* MoTi in Cmmm: LDA lattice constant a 3.102 Å, unit-cell edge length b 4.598 Å, unit-cell edge length c 4.202 Å, D_calc 7.970 g/cm3, ⟨dNN⟩ 2.611 Å, minimum interatomic distance 2.611 Å
* BLiO2 in I-42d: PBEsol lattice constant a 4.192 Å, unit-cell edge length c 6.531 Å [measured: a = 4.196, c = 6.511 Å (X-ray diffraction)]
* CoCr4MgO8 in F-43m, nitrogen-on-oxygen substitution (next to 1 Co and 3 Cr), 12.5% N substitution: r2SCAN (remark: not the ground state) lattice constant a 8.332 Å, average distance from the dopant site to its 4 nearest neighbors 1.945 Å, volumetric strain based on volume per atom -0.890 %
* bcc Nb, tantalum substitutional, substituted fraction x = 1/32: PBE lattice constant a 3.309 Å, average distance from the dopant site to its 8 nearest neighbors 2.874 Å, volumetric strain based on volume per atom 0.034 %
* CHf2N2Zr in Imm2: PBE lattice constant a 3.250 Å, unit-cell edge length b 4.586 Å, unit-cell edge length c 9.769 Å, D_calc 11.14 g/cm3, ⟨dNN⟩ 2.273 Å, minimum interatomic distance 2.259 Å
* ordered Zr0.5Ti0.5O2 in I41/a: PBEsol lattice constant a 4.949 Å, unit-cell edge length c 10.41 Å
* HfSe2 in P-3m1, indium-on-hafnium substitution, -1.5% biaxial strain in the (0001) plane, 1/9 doping: PBE+D3(BJ) lattice constant a 3.660 Å, unit-cell edge length c 6.135 Å, average distance from the dopant site to its 6 nearest neighbors 2.746 Å, volumetric strain based on volume per atom 0.348 %
* hexagonal GeO2, fluorine-on-oxygen substitution, substituted fraction x = 1/18: PBEsol lattice constant a 5.028 Å, unit-cell edge length c 5.740 Å, average distance from the dopant site to its 2 nearest neighbors 1.937 Å, volumetric strain based on volume per atom 2.841 %
* MnP-type CrP: PBE lattice constant a 5.330 Å, unit-cell edge length b 3.060 Å, unit-cell edge length c 5.940 Å, D_calc 5.688 g/cm3, ⟨dNN⟩ 2.304 Å, minimum interatomic distance 2.304 Å [measured: a = 5.36, b = 3.11, c = 6.02 Å (on the paper's own axes), density = 5.49 g/cm³ (theoretical density)]
* tetragonal rutile O2Sn, (001) biaxial strain, ε∥ = +2%: PBEsol lattice constant a 4.857 Å, unit-cell edge length c 3.179 Å [measured: unstrained O2Sn (P42/mnm): a = 4.74 Å]
* O8S2V in R3: PBE lattice constant a 8.416 Å, unit-cell edge length c 22.10 Å
* In3Pd5 in Pbam, aluminum-on-indium substitution (next to 4 In and 8 Pd), 8.33% Al substitution: PBE lattice constant a 5.684 Å, unit-cell edge length b 11.22 Å, unit-cell edge length c 4.283 Å, average distance from the dopant site to its 12 nearest neighbors 2.853 Å, volumetric strain based on volume per atom -1.198 %
* HfN4Si2 in Pm, gallium-on-silicon substitution (site 4 of 4), 12.5% Ga substitution: LDA lattice constant a 7.640 Å, unit-cell edge length b 3.060 Å, unit-cell edge length c 7.831 Å, average distance from the dopant site to its 4 nearest neighbors 1.894 Å, volumetric strain based on volume per atom 1.332 %
* 2H-SnS2 in P-3m1, Ga substituting for Sn, under +1.6% of biaxial strain in the (0001) plane, 16.7% Ga: PBE+D3(BJ) lattice constant a 3.728 Å, unit-cell edge length c 5.388 Å, average distance from the dopant site to its 6 nearest neighbors 2.505 Å, volumetric strain based on volume per atom -5.729 %
* monoclinic HfO2 in P21/c, N substituting for O (4-fold site), 12.5% N: PBE lattice constant a 5.169 Å, unit-cell edge length b 5.234 Å, unit-cell edge length c 5.408 Å, average distance from the dopant site to its 4 nearest neighbors 2.272 Å, volumetric strain based on volume per atom 1.875 %
* La3O6Y in Pm: r2SCAN lattice constant a 6.046 Å, unit-cell edge length b 3.878 Å, unit-cell edge length c 6.693 Å, conventional unit-cell parameter β 90.21 degrees
* hexagonal BRh, carbon-on-boron substitution, substituted fraction x = 1/16: PBEsol lattice constant a 3.357 Å, unit-cell edge length c 4.080 Å, average distance from the dopant site to its 8 nearest neighbors 2.148 Å, volumetric strain based on volume per atom -0.060 %
* Cd5HgSe5Te in P3m1, Ag substituting for Cd (site 4 of 5), 1 in 15: PBEsol lattice constant a 4.329 Å, unit-cell edge length c 21.39 Å, average distance from the dopant site to its 4 nearest neighbors 2.601 Å, volumetric strain based on volume per atom -0.736 %
* ordered In0.5Ga0.5P0.5Sb0.5 in R3m: PBEsol lattice constant a 4.213 Å, unit-cell edge length c 21.13 Å, D_calc 5.174 g/cm3, ⟨dNN⟩ 2.552 Å, minimum interatomic distance 2.513 Å
* WMoC in P3m1: PBEsol lattice constant a 3.032 Å, unit-cell edge length c 4.635 Å, D_calc 13.13 g/cm3, ⟨dNN⟩ 2.105 Å, minimum interatomic distance 2.104 Å
* alpha-SnSe in Pnma: rev-vdW-DF2 lattice constant a 11.72 Å, unit-cell edge length b 4.209 Å, unit-cell edge length c 4.439 Å, D_calc 6.000 g/cm3, ⟨dNN⟩ 2.777 Å, average interlayer spacing 5.858 Å [measured: a = 4.19, b = 4.46, c = 11.57 Å (orthorhombic layered, on the paper's own axes), density = 6.179 g/cm³]
* MnP-type GeNi: PBE lattice constant a 5.390 Å, unit-cell edge length b 3.484 Å, unit-cell edge length c 5.835 Å, D_calc 7.960 g/cm3, ⟨dNN⟩ 2.352 Å, minimum interatomic distance 2.352 Å [measured: a = 5.4, b = 3.45, c = 5.85 Å (powder, X-ray diffraction, on the paper's own axes)]
* AlAsGa5P5 in Pm, lead-on-gallium substitution (site 2 of 5), 10% Pb substitution: LDA lattice constant a 6.749 Å, unit-cell edge length b 3.886 Å, unit-cell edge length c 9.519 Å, average distance from the dopant site to its 4 nearest neighbors 2.620 Å, volumetric strain based on volume per atom 3.466 %
* GaAlSb2 in R3m: PBEsol lattice constant a 4.344 Å, unit-cell edge length c 21.27 Å, D_calc 4.877 g/cm3, ⟨dNN⟩ 2.655 Å, minimum interatomic distance 2.650 Å
* AlNaTe2 in Amm2, iodine-on-tellurium substitution (4-fold site), substituted fraction x = 1/18: PBE+D3(BJ) lattice constant a 3.892 Å, unit-cell edge length b 3.908 Å, unit-cell edge length c 14.66 Å, average distance from the dopant site to its 4 nearest neighbors 3.044 Å, volumetric strain based on volume per atom 0.974 %
* Se2W, two-dimensional structure: LDA lattice constant a 3.247 Å, out-of-plane distance between the outermost atoms 3.330 Å
* ordered NiHf0.5Ti0.5O3 in R3, copper-on-nickel substitution (site 2 of 2), substituted fraction x = 1/8: PBE lattice constant a 5.215 Å, unit-cell edge length c 13.90 Å, average distance from the dopant site to its 6 nearest neighbors 2.153 Å, volumetric strain based on volume per atom 0.441 %
* ordered PtSe1.75Te0.25, bismuth-on-selenium substitution (site 4 of 7) in a sheet, substituted fraction x = 1/14: PBEsol lattice constant a 3.792 Å, unit-cell edge length b 6.568 Å, out-of-plane distance between the outermost atoms 8.011 Å, average distance from the dopant site to its 3 nearest neighbors 2.695 Å, relative variation of the area per atom 1.493 %
* CoF4Na in Cmmm, oxygen-on-fluorine substitution (next to 1 Co), 6.25% O substitution: PBEsol lattice constant a 6.852 Å, unit-cell edge length b 7.122 Å, unit-cell edge length c 3.115 Å, d_avg (doped site to nearest atom) 1.607 Å, volumetric strain based on volume per atom -0.675 %
* AsB2N in Pm: r2SCAN lattice constant a 5.778 Å, unit-cell edge length b 2.870 Å, unit-cell edge length c 7.435 Å, conventional unit-cell parameter β 96.94 degrees
* Al2CO in Ima2: PBE lattice constant a 6.378 Å, unit-cell edge length b 6.313 Å, unit-cell edge length c 9.220 Å, D_calc 2.933 g/cm3, ⟨dNN⟩ 1.918 Å, minimum interatomic distance 1.895 Å [measured: Al2CO (wurtzite type, P63mc): density = 3.09 g/cm³ (X-ray density, x-ray diffraction)]
* α-CuInSe2, lead-on-indium substitution, substituted fraction x = 1/8: PBE lattice constant a 5.893 Å, unit-cell edge length c 11.88 Å, average distance from the dopant site to its 4 nearest neighbors 2.852 Å, volumetric strain based on volume per atom 1.378 %